Q: What does AM05 give for Sn3PdSr (I4mm, tetragonal)?
A: The V/N is 25.7 Å3/atom.
When it is measured, the volume is 25.77 Å³/atom (diffraction).

Q: What does rev-vdW-DF2 give for ordered Hf0.5Zr0.5SnTe4 (I-4m2, tetragonal)?
A: The V/N is 36.0 Å3/atom.

Task: estimate the BEEF-vdW result for ZnLuMg (P-62m, hexagonal).
Answer: V/N 22.0 Å3/atom

Q: What does PET-MAD-S 1.6 (machine-learned potential) give for VTaSi4 (Cm, monoclinic)?
A: The V/N is 15.1 Å3/atom.

Q: What does DFT-PBEsol give for tetragonal double perovskite WZnSr2O6?
A: The V/N is 12.3 Å3/atom.
Experimentally, WZnSr2O6 (Fm-3m) has a volume of 12.59 Å³/atom (diffraction).

Q: What does PET-OMat-S (machine-learned potential) give for ZnMg2O3 (P3m1, trigonal)?
A: The V/N is 12.3 Å3/atom.

Q: What does DFT-r2SCAN give for CoIrMoW (Pmmm, orthorhombic)?
A: The V/N is 13.9 Å3/atom.

Task: estimate the DFT-r2SCAN result for CoRu2Ta (P4/mmm, tetragonal).
Answer: V/N 13.6 Å3/atom